- rocksalt YN, +2.25% [001]/[110] shear strain: mTASK calculated minimum direct energy gap 1.614 eV; vs experiment: unstrained YN (Fm-3m): smallest direct gap = 1.45 eV (powder, optical absorption edge)
- BeHgGe2P4 (Aem2): PET-MAD-S 1.6 (machine-learned potential) volume per atom 19.9 A^3/atom
- AlGa4In3P8 (Pm), +6.75% [100]/[010] shear strain: DFT (LDA) mh* (harmonic average over directions) 0.186 mₑ
- Sc3YGaN5 (Imm2): rSCAN (remark: doubtful: it includes the strain energy of another functional's geometry) formation enthalpy -1.70 eV per atom
- tetragonal TlS (I4/mcm): DFT-PBEsol (remark: doubtful: the gap is so narrow that the bands may be inverted) electron effective mass m* 0.27 mₑ; vs experiment: electron mass = 0.07 m_e (tetragonal)
- CuRu2Co (P4/mmm): WC (remark: doubtful) total magnetic moment per atom 0.15 μB per atom
- cubic perovskite NbBaO3: optB88-vdW average DOS within approximately ±0.2 eV of the Fermi level 0.258 states/eV per atom
- Sn2Cs4Cl4IBr3 (Amm2): rSCAN electron effective mass m* 0.28 mₑ
- TiSi2O6 (C2), +2.4% uniaxial strain along [010]: rSCAN mh* (harmonic average over directions) 2.793 mₑ
- RhLiSe2 (P-3m1): rMGGAC calculated energy band gap 1.19 eV
- Ni5Co4Ru (P3m1): DFT-PBEsol average DOS within approximately ±0.2 eV of the Fermi level 1.296 states/eV per atom, spin polarisation in the vicinity of the Fermi level -58.97 %, highest spin moment of any atom 1.731 μB
- Cu9Ni (Cm): MACE-MPA-0 (machine-learned potential) lowest optical phonon frequency at Γ (imaginary shown as negative) 94.80 cm^-1
- L12 In3Tm: DFT (r2SCAN) average DOS within approximately ±0.2 eV of the Fermi level 1.920 states/eV per atom, ⟨vF⟩ 2.164 10⁵ m/s, spin polarisation in the vicinity of the Fermi level -78.18 %, highest spin moment of any atom 1.421 μB
- Zn4KAs3 (P4/mmm): MACE-MPA-0 (machine-learned potential) formation enthalpy -0.29 eV per atom
- PbCuSc (P6_3mc): LDA (VWN) average DOS within approximately ±0.2 eV of the Fermi level 0.217 states/eV per atom
- NiRbF6 (R-3m): DFT (LDA) average DOS within approximately ±0.2 eV of the Fermi level 0.838 states/eV per atom, spin polarisation in the vicinity of the Fermi level -73.80 %, highest spin moment of any atom 0.371 μB